Computed values

## Pb6SnTe7 (space group R-3)
SevenNet-0 (machine-learned potential) results
bulk modulus: 38 GPa

## FePtNi6 (space group Pmm2)
PBEsol results
volume: 11.2 Å³ per atom

## TiBr4 (space group C2/c)
r2SCAN+D3(BJ) results
shortest distance from Ti to its first shell of neighbours: 2.343 Å
longest distance from Ti to its first shell of neighbours: 2.726 Å

## Se (space group Pbam)
LDA results
remark: doubtful: it relaxed to a cell whose proportions differ from the given one's by over 8%
volume: 22.3 Å³ per atom
lab value: Se (P21/c): volume 29.81 Å³/atom (299 K, diffraction)

## CSi3 (space group P3m1), +2.4% biaxial strain parallel to (0001)
Tersoff (force field) results
energy relative to the unstrained cell: 13.51 meV/atom
mean in-plane stress, positive in tension: 5.981 GPa

## ordered Sn0.375Si0.125Ge0.5 (space group R3), -1% biaxial strain parallel to (0001)
r²SCAN results
strain normal to the (0001) plane: 0.663 %

## CrCoCuPb (space group F-43m)
WC results
remark: doubtful
calculated band gap: 0.00 eV

## RuNb3O8 (space group Immm), in the unit cell of HfNb3O8
r²SCAN results
mean distance to the nearest neighbour: 2.028 Å
mean distance from the Ru site to its 6 nearest neighbours: 2.107 Å